{"formula": "BaGe₂P₂", "sg": "I4/mmm, #139", "xc": "PET-MAD-S 1.6 (machine-learned potential)", "elastic stiffness coefficient c44 [GPa]": 0.93}
{"formula": "In₂PSb", "sg": "P4̄m2, #115", "xc": "LDA", "remark": "doubtful", "elastic stiffness coefficient c44 [GPa]": 33.13, "polycrystalline Poisson's ratio ν (Hill average)": 0.305, "Vickers hardness H_V from an empirical formula [GPa]": 3.828, "longitudinal sound speed in the polycrystalline material [km/s]": 4.067, "polycrystalline transverse sound velocity [km/s]": 2.156, "elastic Debye temperature θ_D [K]": 233.2}
{"formula": "Al₃Sn", "sg": "P6₃/mmc, #194", "xc": "PET-OMAD-S (machine-learned potential)", "elastic stiffness coefficient c44 [GPa]": 4.88, "polycrystalline Poisson's ratio ν (Hill average)": 0.440, "longitudinal sound speed in the polycrystalline material [km/s]": 4.114, "polycrystalline transverse sound velocity [km/s]": 1.344, "elastic Debye temperature θ_D [K]": 170.9}
{"formula": "In₃Ga₅Sb₈", "sg": "P3m1, #156", "xc": "PET-MAD-S 1.6 (machine-learned potential)", "elastic stiffness coefficient c44 [GPa]": 20.99, "polycrystalline Poisson's ratio ν (Hill average)": 0.261, "Vickers hardness H_V from an empirical formula [GPa]": 3.896, "longitudinal sound speed in the polycrystalline material [km/s]": 3.792, "polycrystalline transverse sound velocity [km/s]": 2.157, "elastic Debye temperature θ_D [K]": 226.8}
{"formula": "InGaAsSb", "sg": "R3m, #160", "xc": "PBE", "remark": "doubtful", "elastic stiffness coefficient c44 [GPa]": 23.17, "polycrystalline Poisson's ratio ν (Hill average)": 0.264, "Vickers hardness H_V from an empirical formula [GPa]": 3.936, "longitudinal sound speed in the polycrystalline material [km/s]": 3.912, "polycrystalline transverse sound velocity [km/s]": 2.216, "elastic Debye temperature θ_D [K]": 236.6}
{"formula": "Ti₃Co₃Ge₂Si", "sg": "P6̄, #174", "xc": "SevenNet-0 (machine-learned potential)", "elastic stiffness coefficient c44 [GPa]": 65.51}
{"formula": "In2AsSb", "sg": "P-4m2", "xc": "PBE", "remark": "doubtful", "elastic stiffness coefficient c44 [GPa]": 26.50, "polycrystalline Poisson's ratio ν (Hill average)": 0.306, "Vickers hardness H_V from an empirical formula [GPa]": 2.820, "longitudinal sound speed in the polycrystalline material [km/s]": 3.533, "polycrystalline transverse sound velocity [km/s]": 1.866, "elastic Debye temperature θ_D [K]": 193.6}
{"formula": "half-Heusler TiNiGe", "sg": "F4̄3m, #216", "xc": "PBEsol", "elastic stiffness coefficient c44 [GPa]": 100.5, "polycrystalline Poisson's ratio ν (Hill average)": 0.264, "longitudinal sound speed in the polycrystalline material [km/s]": 6.466, "polycrystalline transverse sound velocity [km/s]": 3.663, "elastic Debye temperature θ_D [K]": 496.2}
{"formula": "Ga₂AsSb", "sg": "P3m1, #156", "xc": "r²SCAN+D3(BJ)-ATM", "elastic stiffness coefficient c44 [GPa]": 35.11, "polycrystalline Poisson's ratio ν (Hill average)": 0.244, "Vickers hardness H_V from an empirical formula [GPa]": 5.797, "longitudinal sound speed in the polycrystalline material [km/s]": 4.552, "polycrystalline transverse sound velocity [km/s]": 2.648, "elastic Debye temperature θ_D [K]": 297.2}
{"formula": "Li₂AgAu", "sg": "Fm3̄m, #225", "xc": "PBE", "elastic stiffness coefficient c44 [GPa]": 34.67, "polycrystalline Poisson's ratio ν (Hill average)": 0.364}
{"formula": "Ba₂HfPbO₆", "sg": "P4/mmm, #123", "xc": "MACE-MPA-0 (machine-learned potential)", "elastic stiffness coefficient c44 [GPa]": 64.52, "polycrystalline Poisson's ratio ν (Hill average)": 0.264, "longitudinal sound speed in the polycrystalline material [km/s]": 5.248, "polycrystalline transverse sound velocity [km/s]": 2.972, "elastic Debye temperature θ_D [K]": 393.9}
{"formula": "Na₂CuInP₂", "sg": "P4̄m2, #115", "xc": "PET-OMAD-S (machine-learned potential)", "elastic stiffness coefficient c44 [GPa]": 21.12, "polycrystalline Poisson's ratio ν (Hill average)": 0.290, "longitudinal sound speed in the polycrystalline material [km/s]": 4.246, "polycrystalline transverse sound velocity [km/s]": 2.309, "elastic Debye temperature θ_D [K]": 284.8}
{"formula": "beta′-ZnAg", "sg": "Pm3̄m, #221", "xc": "RPBE", "elastic stiffness coefficient c44 [GPa]": 48.11, "polycrystalline Poisson's ratio ν (Hill average)": 0.381, "measured": "C44 = 54.8 GPa (ultrasonic pulse-echo data of Matsuo 1980)"}
{"formula": "B₃AlP₂As₂", "sg": "R3m, #160", "xc": "PET-OMat-S (machine-learned potential)", "elastic stiffness coefficient c44 [GPa]": 55.76, "polycrystalline Poisson's ratio ν (Hill average)": 0.249, "Vickers hardness H_V from an empirical formula [GPa]": 9.759, "longitudinal sound speed in the polycrystalline material [km/s]": 7.099, "polycrystalline transverse sound velocity [km/s]": 4.104, "elastic Debye temperature θ_D [K]": 554.0}
{"formula": "Ba₃ZrPb₂O₉", "sg": "P3̄m1, #164", "xc": "MACE-MPA-0 (machine-learned potential)", "elastic stiffness coefficient c44 [GPa]": 67.61}
{"formula": "PtInAl", "sg": "F4̄3m, #216", "xc": "PBEsol", "elastic stiffness coefficient c44 [GPa]": 28.74}
{"formula": "rock-salt LaO", "sg": "Fm3̄m, #225", "xc": "PW91", "elastic stiffness coefficient c44 [GPa]": 52.67, "polycrystalline Poisson's ratio ν (Hill average)": 0.273, "longitudinal sound speed in the polycrystalline material [km/s]": 5.365, "polycrystalline transverse sound velocity [km/s]": 2.998, "elastic Debye temperature θ_D [K]": 384.0, "measured": "Debye temperature = 305 K (polycrystal, calorimetric, normal-state heat capacity)"}
{"formula": "Mg₃Sn₂O₅", "sg": "I4/mmm, #139", "xc": "PBE", "elastic stiffness coefficient c44 [GPa]": -2.68}
{"formula": "Al₃Ti₂", "sg": "R3̄m, #166", "xc": "SevenNet-l3i5 (machine-learned potential)", "elastic stiffness coefficient c44 [GPa]": 16.92, "polycrystalline Poisson's ratio ν (Hill average)": 0.426, "longitudinal sound speed in the polycrystalline material [km/s]": 5.201, "polycrystalline transverse sound velocity [km/s]": 1.869, "elastic Debye temperature θ_D [K]": 246.5}
{"formula": "WMo₃N₄", "sg": "P6̄m2, #187", "xc": "SevenNet-0 (machine-learned potential)", "elastic stiffness coefficient c44 [GPa]": 80.17, "polycrystalline Poisson's ratio ν (Hill average)": 0.366, "longitudinal sound speed in the polycrystalline material [km/s]": 6.877, "polycrystalline transverse sound velocity [km/s]": 3.159, "elastic Debye temperature θ_D [K]": 487.9}
{"formula": "Sc4CuAgAl2", "sg": "P4/mmm", "xc": "MACE-MPA-0 (machine-learned potential)", "elastic stiffness coefficient c44 [GPa]": 71.33}
{"formula": "Hf₃WCN₃", "sg": "P4mm, #99", "xc": "PET-OMAD-S (machine-learned potential)", "elastic stiffness coefficient c44 [GPa]": 94.42, "polycrystalline Poisson's ratio ν (Hill average)": 0.282, "longitudinal sound speed in the polycrystalline material [km/s]": 5.621, "polycrystalline transverse sound velocity [km/s]": 3.097, "elastic Debye temperature θ_D [K]": 459.0}
{"formula": "K₂Ge₂PSb", "sg": "P3m1, #156", "xc": "PBE", "remark": "doubtful", "elastic stiffness coefficient c44 [GPa]": 16.17, "polycrystalline Poisson's ratio ν (Hill average)": 0.360, "longitudinal sound speed in the polycrystalline material [km/s]": 3.389, "polycrystalline transverse sound velocity [km/s]": 1.586, "elastic Debye temperature θ_D [K]": 171.9}
{"formula": "Y₂Si₃P₄O₃", "sg": "P4̄2₁m, #113", "xc": "SevenNet-0 (machine-learned potential)", "elastic stiffness coefficient c44 [GPa]": 29.78, "polycrystalline Poisson's ratio ν (Hill average)": 0.344, "longitudinal sound speed in the polycrystalline material [km/s]": 6.010, "polycrystalline transverse sound velocity [km/s]": 2.929, "elastic Debye temperature θ_D [K]": 371.0}